Calculated properties

Experiment gives AlP (F-43m) a smallest direct gap of 3.63 eV (zincblende, 4 K, optical). hybrid DFT (HSE06) predicts that zinc-blende AlP has a theoretical least direct gap of 4.20 eV. DFT (r2SCAN) predicts that a (100)-oriented NaInSi2O6 clinopyroxene surface has a surface energy of 1.2 J/m2. DFT (r2SCAN) gives the (201) surface of Zr2N [P42/mnm] a surface energy of 2.3 J/m2. derived from first-order quasi-harmonic phonons in HSE06 (with r²SCAN's k-mesh correction) predicts that MgZn2S3 [Cmc21] has a mismatch between 17 × 10⁻⁶/K and the mean linear thermal expansion at 300 K by HSE06 of 10.47 10⁻⁶/K. r²SCAN+rVV10 gives HfTeS [P3m1] a plasma frequency along c of 0.11 eV and a highest plasma frequency of any direction of 0.37 eV. r²SCANh gives SrAl2S4 [Fddd] an electronic permittivity of 4.15, a lowest optical vibration at Γ of 70 cm⁻¹ and a highest vibration at Γ, with the longitudinal shift of 532 cm⁻¹. Measurements on CdGeP2 (I-42d) find a band gap of 1.8 eV. HSE06+D3 predicts that chalcopyrite CdGeP2 has a theoretical band gap of 1.9 eV. DFT (r2SCAN) predicts that AgZnInTe3 [C222] has a magnetic moment of 0.0 μB/atom.